First-principles data

Compound; Symmetry; System; experimental value; Functional; Remark; Result
HgMn2Te3; I-4m2; no spin; -; DFT (r2SCAN); -; cell volume per atom 27.3 Å^3/atom
Nb2CaBaO6; P4/mmm; +1.5% uniaxial strain along [100]; -; PET-MAD-S 1.6 (machine-learned potential); -; cell volume per atom 13.4 Å^3/atom
Nb2HfMnO8; P2; -; -; DFT (r2SCAN); -; max. atomic spin moment ms 4.510 μB
Zn3HgTe4; P3m1; -; -; r2SCAN+D3(BJ); -; calculated lowest direct band-gap energy E_dir 0.754 eV
Sn3S2Se4; Cm; -; -; PET-OMat-S+D3(BJ) (machine-learned potential); -; cell volume per atom 24.8 Å^3/atom
NbTaCN; P3m1; -; -; PET-MAD-S 1.6 (machine-learned potential); without LO-TO splitting; highest-frequency Γ mode without LO–TO splitting 703 1/cm
Sc3InN4; P-6m2; +0.75% shear strain between [11-20] and [0001]; -; MACE-MPA-0 (machine-learned potential); -; "strain energy per atom 0.253 meV atom⁻¹; shearing stress 0.784 GPa"
Ti2AlCuO6; R3; -2.25% biaxial strain in the (0001) plane, other dimensions held; -; AM05+U; doubtful; harmonic mean of the directional hole effective masses 4.822 m0
delafossite copper indium oxide; R-3m; -; -; HSE03+SOC; -; calculated band gap 1.46 eV
monoclinic gallium oxide; -; +4.5% biaxial strain in the (001) plane; unstrained Ga2O3 (C2/m): volume = 10.44 Å³/atom (273 K, diffraction); DFT (PBEsol); -; cell volume per atom 11.3 Å^3/atom
BaZrSi3O9; P-6c2; -1.5% biaxial strain in the (0001) plane; -; DFT (PBE); -; cell volume per atom 14.4 Å^3/atom
ScInN2; Pna21; -; -; DFT (PBEsol); -; relative energy vs. the P3m1 polymorph 0.07 meV atom⁻¹
LiNaS2; P63/mmc; +2.25% biaxial strain in the (0001) plane; -; DFT (PBE); -; "harmonic mean of the directional hole effective masses 0.809 m0; strain energy per atom 3.862 meV atom⁻¹; average in-plane normal stress (+ tensile, − compressive) 1.531 GPa"
Co2Pb9Ca; P6/mmm; -; -; DFT-LDA; -; magnetic moment 0.00 Bohr magnetons per atom
Sr2RuPbO6; P4/mmm; -; -; DFT (PBE); doubtful; "DOS within ~0.2 eV of EF 0.195 states/eV per atom; near-EF spin polarization -42.08 %; max. atomic spin moment ms 1.921 μB"
SbInNi2O6; R3; +2% biaxial strain in the (0001) plane; SbInNi2O6 (R3): ordered moment = 1.89 μB (for Ni, at 1.7 K, by neutron diffraction, on a powder); DFT (PBEsol); -; "max. atomic spin moment ms 1.392 μB; strain energy per atom 7.364 meV atom⁻¹; average in-plane normal stress (+ tensile, − compressive) 5.564 GPa"
Zr2Hf3O10; I4/mmm; -; -; MACE-MPA-0 (machine-learned potential); -; cell volume per atom 11.1 Å^3/atom
AlB2-type TiB2; P6/mmm; -; -; DFT (PBEsol); -; DOS within ~0.2 eV of EF 0.129 states/eV per atom
SrBaF4; R-3m; -; -; optB88-vdW; -; cell volume per atom 17.9 Å^3/atom
In3ScN4; Pm-3m; +1.2% uniaxial strain along [111]; -; PET-MAD-S 1.6 (machine-learned potential); without LO-TO splitting; highest-frequency Γ mode without LO–TO splitting 497 1/cm
Sn11VO24; Pmm2; -; -; DFT (r2SCAN); -; magnetic moment 0.01 Bohr magnetons per atom
NbZr2N3; Fmmm; -; -; DFT (PBE); -; "cell parameter a 4.534 Å; b-axis lattice constant 4.536 Å; unit cell dimension c 13.63 Å; density 7.520 g/cc; average nearest-neighbor distance ⟨dNN⟩ 2.239 Å"
C54 titanium disilicide; -; -2% biaxial strain in the (001) plane; -; PET-OMat-S (machine-learned potential); -; "strain energy per atom 11.12 meV atom⁻¹; average in-plane normal stress (+ tensile, − compressive) -6.526 GPa"
TaSe2 (tantalum diselenide); -; ultrathin sheet; -; WC; -; "DOS within ~0.2 eV of EF 0.585 states/eV per atom; average in-plane Young's modulus Y2D 80.30 N/m"